ordered Si0.875Ge0.125 [P-43m, no. 215]
functional: PET-OMat-S (machine-learned potential)
atomic volume: 20.8 Å³/atom

CoPtNi2Si4 (cobalt platinum nickel silicide) [Pm, no. 6]
functional: r²SCAN
DOS near E_F (about ±0.4 eV): 0.274 states/eV per atom

Zr3Ti2N5 [C2/m], (100) surface, 14.2 Å film
functional: PBE
surface energy σ: 1.69 J m⁻²

ordered Sb2S0.5Se0.5Te2, 2D form
functional: PBEsol
a-axis lattice constant: 4.133 Å
unit-cell edge length b: 7.155 Å
separation of the outermost nuclei along the surface normal: 7.259 Å

Ni2AuAlSb2 (nickel gold aluminum antimonide) [R3m, no. 160], (11-20) surface plane, 6.2 Å slab
functional: LDA
vacuum work function: 4.74 eV

demicheleite-(I) (BiSI) [Pnma], (010) surface, 4.2 Å film
functional: PBE+D3
remark: doubtful: it includes the strain energy of another functional's geometry
surface energy σ: 0.36 J m⁻²

CCrS [Pmn21, no. 31]
functional: PBEsol
DOS near E_F (about ±0.2 eV): 0.634 states/eV per atom

rock-salt CNb [Fm-3m, no. 225], tantalum incorporated on the niobium sublattice (TaNb), 1/16 substitution
functional: LAK
remark: doubtful: it includes the strain energy of another functional's geometry
ΔE_sub: -0.34 eV

ordered AlP0.5As0.5 [R3m, no. 160], neutral arsenic vacancy (VAs), 28-atom supercell under +4.5% (0001) biaxial strain ({111} of the parent cubic lattice)
functional: PBEsol
total spin moment m_s of the cell: 1 Bohr magnetons
largest single-site spin moment (m_max): 0.056 Bohr magnetons

VMnO3 [R32]
functional: PBE+U
net magnetization: 1.20 μ_B/atom

dyscrasite (Ag3Sb) [Pmm2, no. 25]
functional: r²SCAN
a-axis lattice constant: 3.185 Å
unit-cell edge length b: 4.719 Å
unit cell dimension c: 5.241 Å
observed: a = 2.979, b = 4.813, c = 5.215 Å (diffraction, on the paper's own axes)

kalsilite (AlKO4Si) [P63, no. 173], nitrogen incorporated on the oxygen sublattice (NO) (2-fold site), 12.5% N doping
functional: PBEsol
total spin moment m_s of the cell: 1 Bohr magnetons
largest single-site spin moment (m_max): 0.501 Bohr magnetons

Al5GaSb6 [Cm]
functional: r²SCAN
shortest interatomic distance: 2.664 Å

AsB [P-6m2, no. 187], 2D form, layer count 3
functional: r²SCAN
ionization potential (IP): 5.09 eV

B2 BrRb
functional: HSE06
theoretical band gap: 5.40 eV
observed: BrRb (Fm-3m): band gap = 7.5 eV (at an uncertain temperature)

B3GaSb4 [P-43m, no. 215]
functional: LDA
ΔE_f: 0.38 eV/atom